{"compound": "ordered Zr0.5Ti0.5Si", "space_group": "Pmmm, #47", "method": "MACE-MPA-0 (machine-learned potential)", "remark": "without LO-TO splitting", "maximum zone-center phonon frequency (no LO-TO splitting) [cm-1]": 358}
{"compound": "AuInSeTe", "space_group": "P3m1", "system": "at 4 GPa", "method": "PBE", "V/N [Å³/atom]": 29}
{"compound": "ordered PtSe1.5Te0.5", "space_group": "P-3m1, #164", "system": "+1% biaxial strain in the (0001) plane", "method": "r2SCAN+D3(BJ)", "perpendicular strain ε⊥ along the (0001) normal [%]": -1.905}
{"compound": "Sr2HfGeO6", "space_group": "Fm-3m", "system": "at 5 GPa", "method": "TPSS", "calculated minimum direct energy gap [eV]": 4.952}
{"compound": "NiAgCu", "space_group": "I4mm, #107", "system": "at 3 GPa", "method": "PBEsol", "calculated density [g/cm^3]": 10.17, "nearest-neighbor distance averaged over all atoms [Å]": 2.491, "average distance from the Ni site to its 12 nearest neighbors [Å]": 2.584}
{"compound": "Zr2Rh4AlSb", "space_group": "R-3m, #166", "method": "PBE", "remark": "doubtful: it includes the strain energy of another functional's geometry", "enthalpy of formation [eV/atom]": -0.8}
{"compound": "TaInS2", "space_group": "P-6m2, #187", "method": "PBEsol", "density of electronic states g(E) within roughly 0.2 eV on either side of the Fermi level [states/eV per atom]": 0.374, "Fermi velocity averaged over the Fermi surface [10⁵ m/s]": 4.909}
{"compound": "lead selenite (PbSeO3)", "system": "nanosheet, +1.5% biaxial strain in its plane", "method": "WC", "valence band maximum below the vacuum level [eV]": 6.0}
{"compound": "SrAl2PbO6", "space_group": "P4/mmm, #123", "method": "PBE", "V/N [Å³/atom]": 11}
{"compound": "BaTiAu4Al4", "space_group": "P4mm, #99", "method": "PET-OMat-S (machine-learned potential)", "remark": "without LO-TO splitting", "maximum zone-center phonon frequency (no LO-TO splitting) [cm-1]": 387}
{"compound": "L12 Pt3Sn", "method": "PBE", "remark": "doubtful: it includes the strain energy of another functional's geometry", "enthalpy of formation [eV/atom]": -0.3, "experimental value": "formation enthalpy -200.8 kJ/mol, or -0.5204 eV/atom (298 K, direct calorimetry)"}
{"compound": "AgAsS2", "space_group": "R-3", "system": "-1% biaxial strain in the (0001) plane", "method": "PBEsol", "lattice parameter a [Å]": 13.60, "unit-cell edge length c [Å]": 9.202, "calculated density [g/cm^3]": 5.004, "nearest-neighbor distance averaged over all atoms [Å]": 2.337, "minimum first-shell coordination distance d_min of Ag [Å]": 2.546, "maximum first-shell bond length around silver [Å]": 2.668, "experimental value": "unstrained AgAsS2 (trechmannite, R-3): a = 13.967, c = 9.135 Å (synthetic, hexagonal axes), density 4.77 g/cm³ (synthetic, X-ray density)"}
{"compound": "ZrSn3C4", "space_group": "P-43m, #215", "system": "+0.5% uniaxial strain along [001]", "method": "PBEsol", "energy difference ΔE with respect to the unstrained lattice [meV/atom]": 0.117, "σ_uniaxial (tensile > 0) [GPa]": 0.577}
{"compound": "L12 Ag3In", "method": "optB88-vdW", "elastic constant C44 [GPa]": 34.82}
{"compound": "Hf2ZrVO8", "space_group": "Cmmm, #65", "method": "HSEsol", "total magnetic moment per atom [μB per atom]": 0.1}
{"compound": "PbBr2", "system": "sheet", "method": "PBEsol", "average in-plane Young's modulus of the sheet [N/m]": 14.27}
{"compound": "Sr2NbTiO6", "space_group": "P4/mmm, #123", "system": "+0.8% uniaxial strain along [001]", "method": "AM05", "density of electronic states g(E) within roughly 0.2 eV on either side of the Fermi level [states/eV per atom]": 0.199}
{"compound": "LiMg5O3F5", "space_group": "R3m, #160", "method": "vdW-DF2", "remark": "doubtful", "hole effective mass (harmonic mean over directions) [m_0]": 1.843}
{"compound": "Mn3Fe3GaSi", "space_group": "R3m, #160", "system": "+1% uniaxial strain along [0001]", "method": "PBE", "remark": "doubtful", "lattice parameter a [Å]": 4.018, "unit-cell edge length c [Å]": 20.07, "calculated density [g/cm^3]": 7.636, "nearest-neighbor distance averaged over all atoms [Å]": 2.425, "minimum first-shell coordination distance d_min of Fe [Å]": 2.389, "maximum first-shell bond length around iron [Å]": 2.887}
{"compound": "GaB3N2P2", "space_group": "Cm, #8", "method": "GFN1-xTB (tight binding)", "remark": "without LO-TO splitting", "maximum zone-center phonon frequency (no LO-TO splitting) [cm-1]": 873}
{"compound": "cesium silver antimony iodide (Cs2AgSbI6)", "space_group": "P4/mmm, #123", "system": "-2.25% uniaxial strain along [110]", "method": "PBE+D3", "V/N [Å³/atom]": 44}
{"compound": "Cd4Hg2SSe5", "space_group": "P3m1, #156", "system": "+0.8% biaxial strain in the (11-20) plane", "method": "PBE+D3", "energy difference ΔE with respect to the unstrained lattice [meV/atom]": 0.604, "mean biaxial stress (tension positive) [GPa]": 0.470}
{"compound": "MoSTe", "space_group": "R3m, #160", "system": "+3.6% biaxial strain in the (0001) plane, other dimensions held", "method": "PBE+D3(BJ)", "nearest-neighbor distance averaged over all atoms [Å]": 2.545, "minimum first-shell coordination distance d_min of S [Å]": 2.451, "maximum first-shell bond length around sulfur [Å]": 2.451}
{"compound": "PtTe", "space_group": "R-3m, #166", "system": "+2% biaxial strain in the (0001) plane", "method": "PBE+D3(BJ)", "perpendicular strain ε⊥ along the (0001) normal [%]": -2.436}